{"formula": "cubic TiCu5", "sg": "F-43m", "xc": "EAM (force field)", "average volume per atom [Å3/atom]": 13.1}
{"formula": "tetragonal YCo2B2", "sg": "I4/mmm", "measured": "volume 11.84 Å³/atom (diffraction)", "xc": "GAM", "remark": "doubtful: it relaxed to a cell whose proportions differ from the given one's by over 8%", "average volume per atom [Å3/atom]": 10.8}
{"formula": "tetragonal vanadium digermanide", "sg": "I4/mmm", "xc": "SevenNet-0 (machine-learned potential)", "average volume per atom [Å3/atom]": 14.8}
{"formula": "hexagonal CaMg3", "sg": "P6_3/mmc", "xc": "DFT-r2SCAN", "average volume per atom [Å3/atom]": 26.8}
{"formula": "1T-niobium ditelluride", "measured": "NbTe2 (C2/m): volume 26.20 Å³/atom (diffraction)", "xc": "r2SCAN+D3(BJ)", "average volume per atom [Å3/atom]": 26.9}
{"formula": "orthorhombic VIr", "measured": "volume 13.67 Å³/atom (diffraction)", "xc": "DFT-PBEsol", "average volume per atom [Å3/atom]": 13.4}
{"formula": "monoclinic RbK2NaCl4", "sg": "P2/m", "xc": "DFT-r2SCAN", "average volume per atom [Å3/atom]": 30.3}
{"formula": "trigonal GaNH2", "sg": "P3m1", "xc": "SevenNet-0+D3(BJ) (machine-learned potential)", "average volume per atom [Å3/atom]": 10.3}
{"formula": "Cd4Hg2S4TeSe", "sg": "P1", "case": "+4.5% biaxial strain in the (001) plane", "xc": "MACE-MPA-0 (machine-learned potential)", "average volume per atom [Å3/atom]": 30.3}
{"formula": "monoclinic Ta4Nb2C5N", "sg": "Cm", "xc": "DFT-r2SCAN", "average volume per atom [Å3/atom]": 11.4}
{"formula": "orthorhombic Ni2Pd7", "sg": "Fmmm", "xc": "r2SCAN+rVV10", "average volume per atom [Å3/atom]": 13.9}
{"formula": "rhombohedral SnHfO3", "sg": "R3m", "xc": "PET-OMAD-S (machine-learned potential)", "average volume per atom [Å3/atom]": 14.1}
{"formula": "tetragonal SnPtO4", "sg": "I4_1md", "xc": "SevenNet-l3i5 (machine-learned potential)", "average volume per atom [Å3/atom]": 12.0}
{"formula": "InGaAl2N4", "sg": "R-3m", "case": "+2% biaxial strain in the (0001) plane", "xc": "DFT-PBEsol", "average volume per atom [Å3/atom]": 10.0}
{"formula": "trigonal ZrPtSe3Te", "sg": "P3m1", "xc": "DFT (LDA)", "average volume per atom [Å3/atom]": 22.7}
{"formula": "TiSnTaSe6", "sg": "P3m1", "xc": "vdW-DF3-opt2", "average volume per atom [Å3/atom]": 23.1}
{"formula": "FeIr3", "sg": "P4/mmm", "xc": "OFR2", "average volume per atom [Å3/atom]": 13.6}
{"formula": "tetragonal Mg2LaSi2", "sg": "P4/mmm", "xc": "DFT-HSE06", "average volume per atom [Å3/atom]": 21.5}
{"formula": "cubic Lu6AlGaN2", "sg": "Fm-3m", "xc": "PET-OMat-S (machine-learned potential)", "average volume per atom [Å3/atom]": 19.7}
{"formula": "tetragonal BaMgAsBr", "sg": "P4/nmm", "xc": "DFT (LDA)", "average volume per atom [Å3/atom]": 27.3}
{"formula": "orthorhombic Sr2Au2ZnSi5", "sg": "Amm2", "case": "uniaxially strained by -0.5% along [100]", "xc": "DFT-HSE06", "average volume per atom [Å3/atom]": 19.8}
{"formula": "CuAl2-type iron digermanide", "case": "under an applied pressure of 9 GPa", "xc": "DFT-HSE06", "remark": "doubtful", "average volume per atom [Å3/atom]": 13.9}
{"formula": "tetragonal SrNbNiAs2", "sg": "I-4m2", "xc": "DFT-HSE06", "average volume per atom [Å3/atom]": 20.7}
{"formula": "Hf6C2O", "sg": "P-31m", "xc": "DFT-HSE06", "average volume per atom [Å3/atom]": 15.9}
{"formula": "orthorhombic CuAlSTe", "sg": "I2_12_12_1", "xc": "DFT-r2SCAN", "average volume per atom [Å3/atom]": 22.6}
{"formula": "rhombohedral MgGa2TiO6", "sg": "R3", "xc": "DFT-PBEsol", "average volume per atom [Å3/atom]": 10.0}
{"formula": "tetragonal BaMg2AgIn", "sg": "I4mm", "xc": "SOGGA", "average volume per atom [Å3/atom]": 27.2}
{"formula": "SrHfV2O8", "sg": "P-3m1", "xc": "r2SCAN0", "average volume per atom [Å3/atom]": 15.3}
{"formula": "tetragonal ordered Cs0.5Rb1.5Se", "sg": "P-4m2", "xc": "DFT-PBEsol", "average volume per atom [Å3/atom]": 43.4}
{"formula": "cubic RhNiCu2", "sg": "Fm-3m", "xc": "mBEEF", "average volume per atom [Å3/atom]": 12.0}
{"formula": "Na3VO8", "sg": "I-42m", "xc": "DFT-PBEsol", "average volume per atom [Å3/atom]": 11.6}
{"formula": "IrGaS", "sg": "Pmn21", "xc": "DFT-PBEsol", "average volume per atom [Å3/atom]": 15.9}